When RhAu₂CsCl₆ [R3̄, no. 148] is calculated with r²SCAN, the average volume per atom is 30.4 Å3/atom.
When Mg₃NBi [Pm3̄m, no. 221] (at 5 gigapascals) is calculated with GGA-PBEsol, the lowest optical-branch frequency at the BZ center (negative for an imaginary mode) is 155.2 1/cm, the orientation-averaged phonon thermal conductivity at 300 K is 8.472 W/m·K and the mean κ_lat of the monoisotopic crystal at T = 300 K is 8.695 W/m·K.
When Sr2Au [I4/mmm] is calculated with LDA, the mean magnitude of the group velocity on the Fermi surface is 4.736 10⁵ m/s.
We ran GGA-PBEsol on Li₂NaH₃I₂ClBr₃ [P1, no. 1] and found that its formation enthalpy is -0.94 eV per atom.
When ordered WS₁.₇₅Se₀.₂₅ [Cm, no. 8] is calculated with PET-MAD-S 1.6+D3(BJ) (machine-learned potential) (remark: without LO-TO splitting), the highest Γ-point phonon frequency is 424 1/cm.
We ran HSE06 on InScSe₂ [P6₃/mmc, no. 194] ((0001) biaxial strain, ε = -2%) (remark: without LO-TO splitting) and found that its highest Γ-point phonon frequency is 315 1/cm.
We ran r²SCAN on MgNbTi₂ [P4/mmm, no. 123] (in the Ti₂NbIn lattice) and found that its density of states within about 0.2 eV of the Fermi energy is 1.240 states/eV per atom, its mean magnitude of the group velocity on the Fermi surface is 2.674 10⁵ m/s, its direction-averaged Drude plasma frequency is 4.098 eV, its Drude ħω_p (ab-plane component) is 4.253 eV, its Drude ħω_p (c-axis component) is 3.768 eV and its directionally averaged resistivity–mean free path product is 9.661 10⁻¹⁶ Ω m².
We ran r²SCAN0 on ordered Ge₀.₅Si₀.₅C [P4̄m2, no. 115] (at 10 gigapascals) and found that its calculated energy gap is 3.24 eV.
When Co₂IrNb [P4/mmm, no. 123] ((110) biaxial strain, ε = +1.6%) is calculated with r²SCAN (remark: without LO-TO splitting), the highest Γ-point phonon frequency is 233 1/cm.
We ran rVV10 on Ga₂Fe₂S₅ [P3̄m1, no. 164] (+2.4% [112̄0] uniaxial strain) (remark: not the ground state) and found that its average volume per atom is 19.4 Å3/atom.
When Na2HgGeSSe3 [Cm] is calculated with LDA (remark: doubtful: it includes the strain energy of another functional's geometry), the formation enthalpy is -0.63 eV per atom.
We ran GGA-PBEsol on 1T-palladium ditelluride and found that its density of states within about 0.2 eV of the Fermi energy is 0.486 states/eV per atom and its mean magnitude of the group velocity on the Fermi surface is 6.648 10⁵ m/s.
We ran MVS on Ni₄PdLa [Cmmm, no. 65] and found that its density of states within about 0.2 eV of the Fermi energy is 0.968 states/eV per atom, its spin polarization near E_F is -67.94 % and its largest local magnetic moment (spin contribution) is 0.535 Bohr magnetons.
When PdV₅ [P4/mmm, no. 123] is calculated with GGA-PBEsol, the calculated energy gap is 0.00 eV.
When CuAu [Pmma, no. 51] is calculated with r²SCAN+D3(BJ)-ATM, the average volume per atom is 14.4 Å3/atom. When CuAu (P4/mmm) is measured, the volume is 14.39 Å³/atom (diffraction).
We ran HSE06 on Ge₂Si₂C [R3m, no. 160] and found that its calculated energy gap is 0.00 eV.
When NaBaAgGeSe4 [I-4] is calculated with HISS, the calculated E_g^dir is 2.378 eV and the directional harmonic mean hole mass ⟨1/m_h*⟩⁻¹ is 0.816 m₀.
When FeW₃ [R3̄m, no. 166] is calculated with LDA (remark: doubtful: it includes the strain energy of another functional's geometry), the formation enthalpy is 0.17 eV per atom.
We ran GGA-PBEsol on MgYGaSn [Pmmm] and found that its electron-phonon resistivity at 300 K is 15.2 μΩ cm.
When ordered Mg₀.₂₅Hg₀.₇₅Se₀.₂₅S₀.₂₅Te₀.₅ [Pm, no. 6] is calculated with HSEsol, the calculated E_g^dir is 0.376 eV.
We ran r²SCAN on BiAuSr₂ [Fm3̄m, no. 225] and found that its bulk modulus is 39 GPa.
We ran r²SCAN on CuNiSb₂ [P3̄m1, no. 164] (+2% (112̄0) biaxial strain, out-of-plane dimension fixed) (remark: without LO-TO splitting) and found that its highest Γ-point phonon frequency is 201 1/cm.
When ordered Sc₀.₈Ga₀.₂N [Immm, no. 71] is calculated with DD-PBE0, the calculated energy gap is 1.13 eV.
When GaNi₂Y [R3̄m, no. 166] is calculated with r²SCAN, the average volume per atom is 16.5 Å3/atom.
When GaAgTa [P4/nmm, no. 129] is calculated with r²SCAN, the density of states within about 0.2 eV of the Fermi energy is 0.506 states/eV per atom, the direction-averaged Drude plasma frequency is 4.370 eV, the Drude ħω_p (ab-plane component) is 5.148 eV, the Drude ħω_p (c-axis component) is 2.069 eV, the directionally averaged resistivity–mean free path product is 13.72 10⁻¹⁶ Ω m² and the ρλ perpendicular to the c-axis is 10.07 10⁻¹⁶ Ω m².
When ordered Sc₀.₆In₀.₂Ga₀.₂N [R3m, no. 160] is calculated with PET-OMAD-S (machine-learned potential), the formation enthalpy is -1.23 eV per atom.
When ZrLaSi₃ [P6₃/mmc, no. 194] is calculated with GGA-PBEsol, the formation enthalpy is -0.75 eV per atom.
When Zn₇CaO₈ [P3m1, no. 156] is calculated with SevenNet-l3i5 (machine-learned potential), the average volume per atom is 13.0 Å3/atom.
We ran SCAN on RbLi2YCl6 [R-3] (+3.6% shear strain between [0001] and [1-100]) and found that its calculated E_g^dir is 5.944 eV.
When Ta₄C₃O [Pm3̄m, no. 221] is calculated with HSE06, the density of states within about 0.4 eV of the Fermi energy is 0.307 states/eV per atom.
When 2H-NbS2 [P63/mmc] (+3% uniaxial strain along [11-20]) is calculated with HISS, the density of states within about 0.2 eV of the Fermi energy is 0.744 states/eV per atom.
When Bi₂Mg₂Ca [P3̄m1, no. 164] (at 0.5 gigapascals) is calculated with r²SCAN (remark: without LO-TO splitting), the highest Γ-point phonon frequency is 243 1/cm.